| formula | space group | system | functional | result | measured |
|---|---|---|---|---|---|
| HfIn2Pt2 | C2/m | - | MACE-MPA-0 (machine-learned potential) | maximum zone-centre phonon frequency ω_max of the modelled cell 164.0 cm^-1; ΔH_mix relative to Hf₃Pt₂ (P-3m1) and In₃Pt₂ (P-3m1) -103.4 meV per atom | - |
| β-SrCN2 | R-3m | +5.4% shear strain between [11-20] and [0001] | BEEF-vdW | E(ε) − E(0) 0.963 meV per atom; shear component of the stress tensor 0.349 GPa | - |
| monoclinic Ti₂Fe₃S₄ | Cm | - | SOGGA | net magnetization 0.6 Bohr magnetons per atom | - |
| Lu2TaNbSe8 | C2 | - | PBEsol | aggregate compressional wave velocity VP 3.841 km/s; transverse elastic wave velocity in the polycrystal 2.003 km/s; Debye characteristic temperature from elastic data 233.8 K | - |
| rhombohedral LiScSeTe | R3m | - | PBEsol | lowest zone-center optical phonon frequency (negative if imaginary) 108.2 cm^-1 | - |
| rhombohedral ordered Ga₀.₄Al₀.₆As | R3m | pressure: 4 GPa | HSE06 | theoretical Eg 1.9 eV | - |
| triclinic AgGaCl₃Br | P1 | -1% [100] uniaxial strain | HISS | theoretical Eg 5.4 eV | - |
| monoclinic ordered MoIn₀.₅Ga₀.₅O₃ | Pm | - | HSE12s | net magnetization 0.4 Bohr magnetons per atom | - |
| ZrAuCu | P-6m2 | - | AM05+SOC | ΔEf -0.4 eV atom⁻¹ | - |
| tetragonal SrAuZnGa₂ | I-4m2 | - | PBEsol | bulk modulus B 68 GPa | - |
| orthorhombic SrPdSiGe₂ | Fmm2 | - | SevenNet-0 (machine-learned potential) | atomic volume 20 Å^3/atom | - |
| Sc4InN2S | P-6m2 | - | PBEsol | ΔEf -1.7 eV atom⁻¹ | - |
| monoclinic Nb₃WS₈ | C2/m | - | HSE06+D3(BJ) | lowest zone-center optical phonon frequency (negative if imaginary) 70.30 cm^-1 | - |
| hexagonal TiNiGa | P-62m | - | r²SCAN | atomic volume 14 Å^3/atom | volume = 14.08 Å³/atom (diffraction) |
| orthorhombic ordered Mg₀.₄Zn₀.₂Cd₀.₄O | Imm2 | - | HSE06 | hole effective mass (harmonic mean over directions) 1.235 mₑ; VRH shear modulus G 36.49 GPa; isotropic Young's modulus in the Voigt–Reuss–Hill (VRH) scheme 99.34 GPa; maximum zone-centre phonon frequency ω_max of the modelled cell 579.1 cm^-1; ΔH_mix relative to Mg₂Zn₃O₅ (Imm2) and Mg₂Cd₃O₅ (Imm2) 1.408 meV per atom; Poisson's ratio νH in the Hill approximation 0.361 | - |
| tetragonal HfTiHg | P4/nmm | - | r²SCAN | lowest zone-center optical phonon frequency (negative if imaginary) 61.43 cm^-1 | - |